Within DFT (PBE), Co4HfZrSi3Ge [Amm2] is found to have a formation energy of -0.7 eV/atom.
Within PET-MAD-S 1.6 (machine-learned potential), TiNbN2 [No. 123] is found to have an average volume per atom of 10 Å^3/atom.
Within HSE06@PBE, the (010) surface of InGaAlAs3 [Cm] (6.2 Å film) is found to have a theoretical direct band gap of 1.526 eV.
Within DFT (PBE), indium(III) phosphide [No. 129] is found to have an average volume per atom of 23 Å^3/atom. In experiments on InP (F-43m), the volume is 25.41 Å³/atom (diffraction).
Within r2SCAN+D3(BJ)-ATM, Al3As2P [No. 36] is found to have a formation energy of -0.6 eV/atom.
The (010) facet of InGa2P3 [No. 44] (t_film = 11.8 Å) was studied in DFT-LDA, where its VBM depth below vacuum equals 5.4 eV.
Pt2GeSi [No. 99] was studied in DFT (PBEsol), where its a-axis lattice constant equals 3.468 Å, its c equals 5.011 Å, its calculated density equals 13.52 g cm⁻³, its average nearest-neighbor distance equals 2.482 Å and its min. internuclear distance equals 2.466 Å.
Within SevenNet-0 (machine-learned potential), MgZnSn2O6 [Pmc21] is found to have a formation energy of -1.8 eV/atom.